We ran r2SCAN+U on monoclinic Ce2NaKBr8 in P2/m, #10 and found that its volume per atom is 37.4 Å3/atom. We ran DFT (r2SCAN) on Ga8Al in P-1 and found that its volume per atom is 18.1 Å3/atom. When rhombohedral PuSc3Na3S8 in R-3m, #166 is calculated with DFT (r2SCAN), the volume per atom is 22.0 Å3/atom. When monoclinic Y5Te7 in C2/m, #12 is calculated with r2SCAN+rVV10, the volume per atom is 31.9 Å3/atom. We ran DFT (r2SCAN) on monoclinic Ga2Zr4S in C2/m, #12 and found that its volume per atom is 19.5 Å3/atom. When rhombohedral Al7Au3Lu in R-3c, #167 is calculated with DFT (r2SCAN), the volume per atom is 17.6 Å3/atom. In the lab, it shows a volume of 17.52 Å³/atom (diffraction). When tetragonal ZnNbSc2 in P4/mmm, #123 is calculated with DFT (r2SCAN), the volume per atom is 19.5 Å3/atom. When monoclinic IrHBr4 in C2/c, #15 is calculated with r2SCAN+rVV10, the volume per atom is 27.3 Å3/atom.